anticotunnite Li<sub>2</sub>O, +3% biaxial strain in (100), no Poisson relaxation
functional: r2SCAN
calculated band gap E<sub>g</sub>: 6.0 eV
observed: unstrained Li2O (Fm-3m): band gap = 8.0 eV

Pb2SnZrO6 (P4/mmm)
functional: r2SCAN
remark: doubtful
reciprocal of the direction-averaged inverse hole effective mass: 1.642 m_e

ordered CdTe<sub>0.75</sub>Se<sub>0.25</sub> (#215)
functional: PET-MAD-S 1.6 (machine-learned potential)
atomic volume: 34 A^3/atom

CSe (#62), P = 0.5 GPa
functional: LDA
calculated lowest direct band-gap energy E<sub>dir</sub>: 2.518 eV

NbCoNiAl (#215)
functional: PBEsol
remark: doubtful
D(E) averaged from about 0.4 eV below to about 0.4 eV above E<sub>F</sub>: 0.776 states/eV per atom

Cu<sub>2</sub>PbS<sub>2</sub>Te (#44)
functional: r2SCAN
remark: doubtful: it relaxed to a cell whose proportions differ from the given one's by over 8%
atomic volume: 24 A^3/atom

KAlZr<sub>2</sub>O<sub>6</sub> (#47)
functional: r2SCAN
formation energy from the elements: -3.1 eV atom⁻¹

Ca<sub>2</sub>Pt<sub>2</sub>Li (#71)
functional: r2SCAN
D(E) averaged from about 0.2 eV below to about 0.2 eV above E<sub>F</sub>: 0.322 states/eV per atom
VRH shear modulus G: 31.43 GPa
isotropic Young's modulus in the Voigt–Reuss–Hill (VRH) scheme: 81.99 GPa
Poisson's ratio (Voigt–Reuss–Hill average): 0.304
longitudinal wave velocity of the polycrystalline aggregate: 3.823 km s⁻¹
v<sub>t</sub> (polycrystal): 2.028 km s⁻¹

RhTeCl (#12)
functional: HSE06+D3
calculated lowest direct band-gap energy E<sub>dir</sub>: 1.790 eV
reciprocal of the direction-averaged inverse hole effective mass: 1.463 m_e
observed: band gap = 0.7 eV (295 K, transmission EELS excitation onset)

Ru3Pt2NiAl2 (P4/mmm)
functional: PET-OMat-S (machine-learned potential)
VRH shear modulus G: 109.0 GPa
isotropic Young's modulus in the Voigt–Reuss–Hill (VRH) scheme: 280.3 GPa
c<sub>11</sub>: 346.3 GPa
c<sub>12</sub>: 149.4 GPa
c<sub>13</sub>: 177.4 GPa
c<sub>33</sub>: 268.4 GPa

InGa<sub>2</sub>BAs<sub>4</sub> (#160)
functional: PET-OMat-S (machine-learned potential)
bulk modulus B: 64 GPa

Ag2GaSbSe4 (Cmme)
functional: r2SCAN
atomic volume: 22 A^3/atom

Na4TeO5 (I4), -0.5% biaxial strain in the (110) plane
functional: TPSSh
calculated band gap E<sub>g</sub>: 3.0 eV

CoPd4Zn (P4/mmm)
functional: rVV10
D(E) averaged from about 0.2 eV below to about 0.2 eV above E<sub>F</sub>: 0.827 states/eV per atom
spin polarisation of the electronic states near the Fermi level: -57.50 %
VRH shear modulus G: 53.22 GPa
isotropic Young's modulus in the Voigt–Reuss–Hill (VRH) scheme: 143.5 GPa
c<sub>11</sub>: 232.1 GPa
c<sub>12</sub>: 91.83 GPa

LiAuH<sub>2</sub>S<sub>2</sub> (#6), P = 12 GPa
functional: MACE-MPA-0+D3(BJ) (machine-learned potential)
atomic volume: 12 A^3/atom

Sn<sub>3</sub>S<sub>5</sub>Se (#146)
functional: HSE06
calculated band gap E<sub>g</sub>: 2.1 eV